First-principles data

formula, space group, system, method, result, measured
rhombohedral SrB2S4, No. 148, -, r2SCAN, volume 22.6 A^3/atom, volume 21.93 Å³/atom (diffraction)
hexagonal GaZr4N3, No. 194, dilute La solute, r2SCAN, dilute heat of solution of La 0.38 eV; solution energy of La referenced to its chemical potential at saturation 1.44 eV; relaxation volume of the La solute 9.4 Å3, -
monoclinic BaWTeO5F2, No. 14, -, r2SCAN, electronic contribution to the dielectric constant from r2SCAN 3.73, -
CdZn2Se3, Cmc21, -, r2SCAN+rVV10, ρ 5.48 g/cm³; formation energy ΔE_cp relative to the most competing phases 5 meV/atom; cohesive energy (E_coh) 2.92 eV per atom, -
Li3LaAs2, P-3m1, -, HSE06, calculated minimum direct band gap 1.36 eV, -
monoclinic Ag2HgSiTeSe3, No. 8, -, r2SCAN+rVV10, elastic shear modulus 13 GPa; E 34 GPa, -
tetragonal Sr3Sc2O5Se, No. 123, (001)-oriented surface, r2SCAN, surface formation energy 0.66 J/m^2, -
monoclinic Cu2CdSiSe2S2, No. 5, -, r2SCAN, electronic contribution to the dielectric constant from r2SCAN 7.55, -
tetragonal Sm2Pd2In, No. 127, -, r2SCAN, elastic shear modulus 32 GPa; E 86 GPa, -
Tb3WO6(BO3), P63, -, r2SCAN, bulk modulus 141 GPa, -
cubic ordered Ga0.75Al0.25P, No. 215, vanadium-on-Al substitution, "r2SCAN, against HSE06's band edges", donor level below the CBM 2.14 eV; acceptor energy level E_A measured from the top of the valence band 1.85 eV; depth of the deepest CTL from the closest band edge 0.45 eV, -
Ca3GeO, Pnma, (121) surface, r2SCAN, surface formation energy 0.85 J/m^2, -
langasite-type La3Ga5ZrO14, -, -, r2SCAN, calculated VBM–CBM gap 4.52 eV, -
HgTl2Sb, P4/mmm, -, r2SCAN+rVV10, total magnetic moment per atom 0.00 μB per atom, -
orthorhombic ordered W0.5Mo0.5C, No. 25, -, r2SCAN, volume 10.4 A^3/atom, -
monoclinic Al5Sb3Te3, No. 8, (101)-oriented surface, r2SCAN+rVV10, surface formation energy 0.65 J/m^2, -
D019 trititanium aluminide, -, -, PBEsol, ρ 4.39 g/cm³; formation energy ΔE_cp relative to the most competing phases -45 meV/atom; N(E_F) 0.58 per eV per atom, "density 4.183 g/cm³ (α2, D0_19)"
tetragonal zinc selenogallate (ZnGa2Se4), No. 111, -, r2SCAN, ρ 5.14 g/cm³; formation energy ΔE_cp relative to the most competing phases 9 meV/atom; cohesive energy (E_coh) 3.23 eV per atom, "ZnGa2Se4 (defect chalcopyrite, I-4): density 5.21 g/cm³ (structure uncertain)"
rhombohedral InSb3Te6, No. 166, -, rev-vdW-DF2, volume 32.3 A^3/atom, -
Na2Cd3Cl8, R-3m, -, r2SCAN+rVV10, volume 25.3 A^3/atom, -
cubic NiGaSn, No. 216, -, r2SCAN, average energy of a set of vacancies 0.88 eV, -
tetragonal LiGeBO4, No. 82, -, "derived from HSE06, and from the study of self-trapping (r2SCAN, with the carrier's self-interaction removed), with any spin-orbit correction", "calculated bandgap with any SOC correction, minus the depth of the hole polaron level 4.29 eV", -
TiNb2N, P4/nmm, (001) surface, r2SCAN, surface formation energy 1.95 J/m^2, -
monoclinic BaHCl3, No. 11, -, HSE06, calculated minimum direct band gap 7.01 eV, -